Sc3O3(AsO4) (R3m, #160)
functional: DFT (r2SCAN)
r²SCAN energy gap without spin-orbit interaction: 5.02 eV

NaAgGeF6 (P-31c)
functional: DFT (r2SCAN)
r²SCAN energy gap without spin-orbit interaction: 3.02 eV

NaTaF6 (Fm-3m)
functional: DFT (r2SCAN)
r²SCAN energy gap without spin-orbit interaction: 7.15 eV

langasite-type La3Ga5HfO14
functional: DFT (r2SCAN)
r²SCAN energy gap without spin-orbit interaction: 4.52 eV

Ag2InBS4 (I-4)
functional: DFT (r2SCAN)
r²SCAN energy gap without spin-orbit interaction: 1.46 eV

KBeGaAs2 (C2/m, #12)
functional: DFT (r2SCAN)
r²SCAN energy gap without spin-orbit interaction: 1.19 eV

KYTeSe (R3m)
functional: DFT (r2SCAN)
r²SCAN energy gap without spin-orbit interaction: 1.72 eV

BaSr2As4 (Fdd2, #43)
functional: DFT (r2SCAN)
r²SCAN energy gap without spin-orbit interaction: 0.83 eV

CaBiO3 (C2/m, #12)
functional: DFT (r2SCAN)
r²SCAN energy gap without spin-orbit interaction: 0.82 eV

K3AlTe3 (P21/c)
functional: DFT (r2SCAN)
r²SCAN energy gap without spin-orbit interaction: 2.61 eV

Mg2PSe (Cmmm)
functional: DFT (r2SCAN)
r²SCAN energy gap without spin-orbit interaction: 1.65 eV

RuSe2 (C2/m, #12)
functional: DFT (r2SCAN)
r²SCAN energy gap without spin-orbit interaction: 0.36 eV
experiment: RuSe2 (Pa-3): optical gap = 1.0 eV (300 K, direct)

C4H12Cl4N2Pt (Cmce, #64)
functional: DFT (r2SCAN)
r²SCAN energy gap without spin-orbit interaction: 2.46 eV

Cu2ZnIn2S5 (Cm)
functional: DFT (r2SCAN)
r²SCAN energy gap without spin-orbit interaction: 0.32 eV

BaTiS3 (Pnma)
functional: DFT (r2SCAN)
r²SCAN energy gap without spin-orbit interaction: 0.24 eV
experiment: BaTiS3 (hexagonal, P63cm): band gap = 0.3 eV (approximate value)

RbPt2O3 (R-3m, #166)
functional: DFT (r2SCAN)
r²SCAN energy gap without spin-orbit interaction: 1.13 eV

Rb7O2Br3 (I4/mmm)
functional: DFT (r2SCAN)
r²SCAN energy gap without spin-orbit interaction: 0.92 eV

monoclinic PdSe2
functional: DFT (r2SCAN)
r²SCAN energy gap without spin-orbit interaction: 0.14 eV
experiment: PdSe2 (layered pentagonal, Pbca): band gap = 0.49 eV (300 K, photoconductor spectral response)

LiBi2TaS6 (R3, #146)
functional: DFT (r2SCAN)
r²SCAN energy gap without spin-orbit interaction: 1.38 eV

CaC2O4 (C2/m, #12)
functional: DFT (r2SCAN)
r²SCAN energy gap without spin-orbit interaction: 3.60 eV

K3ICl2 (P-3m1, #164)
functional: DFT (r2SCAN)
r²SCAN energy gap without spin-orbit interaction: 4.33 eV

Sr2YGaTe5 (Cmc21, #36)
functional: DFT (r2SCAN)
r²SCAN energy gap without spin-orbit interaction: 0.88 eV

RbNaSrBr4 (P21/m, #11)
functional: DFT (r2SCAN)
r²SCAN energy gap without spin-orbit interaction: 4.63 eV

CaLaGa3OS6 (P21, #4)
functional: DFT (r2SCAN)
r²SCAN energy gap without spin-orbit interaction: 3.14 eV